Calculated properties

[vdW-DF-cx] Zr2NbIn (space group P4/mmm, tetragonal): calculated VBM–CBM gap = 0.00 eV
[HSE] ordered Cd0.5Zn0.5SiSb0.5P1.5 (space group P1, triclinic), at a pressure of 6 GPa: calculated minimum direct energy gap = 1.499 eV
[r²SCAN] AgCuZnGeTe4 (space group I-4, tetragonal), +1.5% biaxial strain parallel to (001): strain along the (001) plane normal = -1.878 %
[HSE] MgZn5S4Se2 (space group P3m1): calculated minimum direct energy gap = 2.782 eV
[SevenNet-0 (machine-learned potential)] NaKSeO4 (space group I-4, tetragonal) (remark: without LO-TO splitting): top zone-centre optical mode = 814 1/cm
[SCAN+rVV10] Na2TeO4 (space group I4/mmm, tetragonal) (remark: doubtful: the cell isn't fully relaxed): ΔH_f = -1.57 eV/atom [measured: Na2TeO4 (phase not stated): formation enthalpy -1270.7 kJ/mol (298 K)]
[EAM (force field)] TaPtCu (space group P-6m2, hexagonal): average volume per atom = 15.0 Å³/atom
[r2SCAN+D4] BaAu2Te2 (space group P-3m1, trigonal) (remark: doubtful: it includes the strain energy of another functional's geometry): ΔH_f = -0.80 eV/atom
[r²SCAN] B5N2P2As (space group Cm, monoclinic): cell parameter a = 15.52 Å, b-axis length = 3.007 Å, lattice constant c = 4.250 Å, D_calc = 3.810 g/cm3, mean nearest-neighbour distance = 1.727 Å, ∠(a, c) of the conventional cell = 105.8 degrees
[vdW-DF3-opt2] BaLaAu4 (space group Cmmm): mean density of states in a window of roughly ±0.4 eV centred on E_F = 0.578 states/eV per atom
[SevenNet-0 (machine-learned potential)] In3GaS4 (space group Cmcm): min. optical phonon freq. at Γ (imag. as negative) = -25.37 1/cm
[DFT-LDA] CrB-type CaSi (space group Cmcm), -3% uniaxial strain along [100]: average volume per atom = 21.9 Å³/atom [measured: unstrained CaSi (Cmcm): volume 24.22 Å³/atom (diffraction)]
[DFT-LDA] TiV3Mo2Ru2N4 (space group C2, monoclinic): mean density of states in a window of roughly ±0.4 eV centred on E_F = 0.695 states/eV per atom
[HSE] CdAl4As4Se (space group R3m, rhombohedral): calculated VBM–CBM gap = 2.28 eV
[TASK] Ga3YN4 (space group R3m): calculated VBM–CBM gap = 2.50 eV
[r²SCAN] ZrSe2 (space group C2/m, monoclinic): Hill shear modulus = 29.83 GPa, Hill Young's modulus E_H = 73.13 GPa, Poisson's ratio (Voigt–Reuss–Hill average) = 0.226, longitudinal acoustic velocity (polycrystalline average) = 4.000 km/s, polycrystalline shear wave velocity = 2.380 km/s
[GGA-PBEsol] BaCaHgSb2 (space group Cmc21, orthorhombic): ΔH_f = -0.87 eV/atom
[GGA-PBEsol] MnFe2Rh (space group I4/mmm, tetragonal) (remark: doubtful): ΔH_f = -0.05 eV/atom
[r2SCAN+D3(BJ)] Al4SeS3Cl4 (space group P3m1): ΔH_f = -1.49 eV/atom
[GGA-PBEsol] Ba2InAlO5 (space group Imma, orthorhombic): bulk modulus K = 111 GPa
[HSE] MgMo2S4 (space group Fd-3m, cubic) (remark: without LO-TO splitting): top zone-centre optical mode = 442 1/cm
[HSE12] ordered Ta0.5Nb0.5C (space group R3m, rhombohedral): calculated VBM–CBM gap = 0.00 eV
[HSE12] Mg2Sc2Cu3 (space group R-3m, rhombohedral): mean density of states in a window of roughly ±0.2 eV centred on E_F = 0.385 states/eV per atom
[r²SCAN] TiGaAs (space group P4/nmm): average volume per atom = 16.8 Å³/atom